1. KCuS (P63/mmc), neutral S vacancy, 24-atom cell: HISS calculated largest spacing between adjacent energy levels near the Fermi level 2.191 eV, calculated highest occupied to lowest unoccupied eigenvalue gap 2.191 eV
2. RbGaCr₂O₈ (C2/m), Sr at the Rb position, 1 in 4: DFT-HSE06 calculated largest spacing between adjacent energy levels near the Fermi level 2.550 eV, calculated highest occupied to lowest unoccupied eigenvalue gap 0.480 eV, total magnetization of the cell 1 Bohr magnetons, highest spin magnetic moment among all atomic sites 0.461 Bohr magnetons
3. beta-Li3TaO4 (C2/c), Co substituting for Li (site 3 of 3), 1 in 12: BEEF-vdW calculated largest spacing between adjacent energy levels near the Fermi level 1.744 eV, calculated highest occupied to lowest unoccupied eigenvalue gap 1.744 eV; vs measured: undoped Li3TaO4 (C2/c): smallest direct gap = 4.85 eV (diffuse reflectance)
4. rutile germania, Br at the O position, 1 in 16: DFT-PBEsol calculated largest spacing between adjacent energy levels near the Fermi level 0.525 eV, calculated highest occupied to lowest unoccupied eigenvalue gap 0.000 eV; vs measured: undoped GeO2 (rutile, P42/mnm): band gap = 4.68 eV (10 K, optical absorption)
5. In₂GaAl₃P₆ (P3m1), neutral vacancy on the P sublattice (site 1 of 6), 36-atom cell: revTPSS (remark: doubtful) calculated largest spacing between adjacent energy levels near the Fermi level 0.525 eV
6. kusachiite (copper bismuth oxide): DFT-HSE06 (remark: not the ground state) calculated largest spacing between adjacent energy levels near the Fermi level 2.537 eV, calculated highest occupied to lowest unoccupied eigenvalue gap 2.537 eV, highest spin magnetic moment among all atomic sites 0.712 Bohr magnetons; vs measured: band gap = 1.7 eV, ordered moment = 0.93 μB (for Cu, 1.5 K, neutron powder diffraction)
7. CuAlTe2 (I-42d), W substituting for Cu, 1 in 8: DFT-r2SCAN calculated largest spacing between adjacent energy levels near the Fermi level 0.277 eV, calculated highest occupied to lowest unoccupied eigenvalue gap 0.000 eV; vs measured: undoped CuAlTe2 (I-42d): band gap = 2.06 eV (approximate)
8. AgVF₆ (R3̄), neutral vacancy on the vanadium sublattice, 32-atom cell: RS-DDH calculated largest spacing between adjacent energy levels near the Fermi level 0.621 eV, calculated highest occupied to lowest unoccupied eigenvalue gap 0.000 eV, total magnetization of the cell 1 Bohr magnetons, highest spin magnetic moment among all atomic sites 0.149 Bohr magnetons
9. Mg₂Cd₂S₃Se (Cm), neutral vacancy on the Mg sublattice (next to 4 S), 32-atom cell: DFT-HSE06 calculated largest spacing between adjacent energy levels near the Fermi level 1.893 eV, calculated highest occupied to lowest unoccupied eigenvalue gap 0.130 eV, total magnetization of the cell 2 Bohr magnetons, highest spin magnetic moment among all atomic sites 0.389 Bohr magnetons
10. chalcopyrite silver aluminium sulfide, Pd at the Al position, 1 in 8: DD-RSH-CAM (remark: doubtful) calculated largest spacing between adjacent energy levels near the Fermi level 1.680 eV; vs measured: undoped AgAlS2 (chalcopyrite, I-42d): band gap = 3.13 eV
11. Sr₂ZnS₃ (Pnma), Cd at the Zn position, 1 in 8: r²SCAN+SOC calculated largest spacing between adjacent energy levels near the Fermi level 2.799 eV, calculated highest occupied to lowest unoccupied eigenvalue gap 2.799 eV
12. Ga₃AlP₄ (P3m1), Ni at the Al position (site 1 of 2), 1 in 6: DFT-HSE06 calculated largest spacing between adjacent energy levels near the Fermi level 0.661 eV, calculated highest occupied to lowest unoccupied eigenvalue gap 0.554 eV, total magnetization of the cell 3 Bohr magnetons, highest spin magnetic moment among all atomic sites 1.455 Bohr magnetons
13. ZrSn₃S₈ (P3m1), P at the S position (site 4 of 8), 1 in 24: DFT (LDA) (remark: doubtful) calculated largest spacing between adjacent energy levels near the Fermi level 0.320 eV
14. Li2BaSiSSe3 (Cm), Cl substituting for Se (site 1 of 2), 1 in 12: DFT-HSE06 calculated largest spacing between adjacent energy levels near the Fermi level 1.461 eV, calculated highest occupied to lowest unoccupied eigenvalue gap 1.461 eV, total magnetization of the cell 1 Bohr magnetons, highest spin magnetic moment among all atomic sites 0.263 Bohr magnetons
15. In₂Al₂NP₃ (Pmm2): MVS calculated largest spacing between adjacent energy levels near the Fermi level 0.813 eV, calculated highest occupied to lowest unoccupied eigenvalue gap 0.813 eV
16. CuC3NH4I, sheet: DFT-HSE06 calculated largest spacing between adjacent energy levels near the Fermi level 2.014 eV, calculated highest occupied to lowest unoccupied eigenvalue gap 2.014 eV
17. Ac₂MnO₂Se₂ (P1̄), neutral vacancy on the Se sublattice, 28-atom cell: RS-DDH calculated largest spacing between adjacent energy levels near the Fermi level 1.313 eV, calculated highest occupied to lowest unoccupied eigenvalue gap 1.253 eV, total magnetization of the cell 0.000 Bohr magnetons, highest spin magnetic moment among all atomic sites 4.219 Bohr magnetons
18. B₄N₃P (Amm2): DFT-HSE06 calculated largest spacing between adjacent energy levels near the Fermi level 1.380 eV, calculated highest occupied to lowest unoccupied eigenvalue gap 1.380 eV
19. Mg₃VO₄ (Pm3̄m), Cr at the vanadium position, 1 in 4: DFT-r2SCAN calculated largest spacing between adjacent energy levels near the Fermi level 0.446 eV, calculated highest occupied to lowest unoccupied eigenvalue gap 0.446 eV
20. chalcopyrite silver aluminium selenide, Lu at the Ag position, 1 in 8: DFT-HSE06 calculated largest spacing between adjacent energy levels near the Fermi level 2.176 eV, calculated highest occupied to lowest unoccupied eigenvalue gap 0.000 eV; vs measured: undoped AgAlSe2 (I-42d): band gap = 2.55 eV
21. Pd₂GeO₆, 2D form: DFT-HSE06 calculated largest spacing between adjacent energy levels near the Fermi level 3.376 eV, calculated highest occupied to lowest unoccupied eigenvalue gap 3.376 eV
22. MgZn₂O₃ (I4̄m2), neutral vacancy on the Mg sublattice, 30-atom cell: optB88-vdW calculated largest spacing between adjacent energy levels near the Fermi level 1.747 eV, calculated highest occupied to lowest unoccupied eigenvalue gap 0.000 eV; vs measured: MgZn2O3 (alloy, P63mc): band gap = 3.99 eV (film, optical transmission)
23. CsCuZrSe₃ (Cmcm), Br at the Se position (6-fold site), 1 in 18: DFT-r2SCAN calculated largest spacing between adjacent energy levels near the Fermi level 0.353 eV, calculated highest occupied to lowest unoccupied eigenvalue gap 0.136 eV
24. Cd2SeTe (P3m1), Bi substituting for Cd (next to 1 Se and 3 Te), 1 in 16: BLYP (remark: doubtful: the moment doesn't fit the electron count, so bands are partly filled on this k-mesh) calculated largest spacing between adjacent energy levels near the Fermi level 0.403 eV, calculated highest occupied to lowest unoccupied eigenvalue gap 0.000 eV
25. CuGa₅Te₈ (C2): AK13 calculated largest spacing between adjacent energy levels near the Fermi level 0.684 eV, calculated highest occupied to lowest unoccupied eigenvalue gap 0.684 eV
26. WMo₃Se₆Te₂ (Imm2): DFT-PBEsol calculated largest spacing between adjacent energy levels near the Fermi level 0.819 eV, calculated highest occupied to lowest unoccupied eigenvalue gap 0.819 eV
27. Ga₃Al₅P₅Sb₃ (Pmm2), Si at the Al position (site 2 of 5), 1 in 10: DFT-HSE06 calculated largest spacing between adjacent energy levels near the Fermi level 0.737 eV, calculated highest occupied to lowest unoccupied eigenvalue gap 0.000 eV
28. ScGaMgO₄ (R3m), Al at the Mg position, 1 in 4: DFT-PBEsol calculated largest spacing between adjacent energy levels near the Fermi level 2.889 eV, calculated highest occupied to lowest unoccupied eigenvalue gap 0.000 eV
29. ζ-vanadium(V) oxide (C2/m), neutral H interstitial, 42-atom cell: DD-RSH-CAM (remark: doubtful) calculated largest spacing between adjacent energy levels near the Fermi level 3.785 eV; vs measured: undoped V2O5 (orthorhombic Pmmn): optical gap = 2.08 eV (powder, 300 K, UV-vis diffuse reflectance)
30. Rb₂TeN₂ (C2/c), Si at the N position, 1 in 12: DSH (remark: doubtful) calculated largest spacing between adjacent energy levels near the Fermi level 2.100 eV
31. Ga3Al2PAs4 (Cm), Sb substituting for As (next to 1 Al and 3 Ga), 1 in 12: TASK calculated largest spacing between adjacent energy levels near the Fermi level 2.029 eV, calculated highest occupied to lowest unoccupied eigenvalue gap 2.029 eV
32. CdC2O4 (P21/c): HISS calculated largest spacing between adjacent energy levels near the Fermi level 6.174 eV, calculated highest occupied to lowest unoccupied eigenvalue gap 6.174 eV